First-principles data

rhombohedral LiAl2SbO6 [No. 146] by r2SCAN meta-GGA -> volume 9.5 Å³ per atom
ThCuSi [P63/mmc] by r2SCAN meta-GGA -> volume 20.2 Å³ per atom
monoclinic Fe2Ge3As3 [No. 5] by r2SCAN meta-GGA -> volume 21.0 Å³ per atom
YB2C2 [I4/mcm] by r2SCAN meta-GGA -> volume 10.2 Å³ per atom
rhombohedral BaMg4SnSb2 [No. 166] by vdW-DF-cx -> volume 29.5 Å³ per atom
Bi2Se3 [P21/m] by HSE06+D3 -> volume 27.2 Å³ per atom; vs experiment: Bi2Se3 (R-3m): volume = 28.38 Å³/atom (diffraction)
tetragonal La12Ni2Sn3 [No. 139] by r2SCAN meta-GGA -> volume 31.5 Å³ per atom
cubic Rb2LiTlF6 [No. 225] by r2SCAN meta-GGA -> volume 15.3 Å³ per atom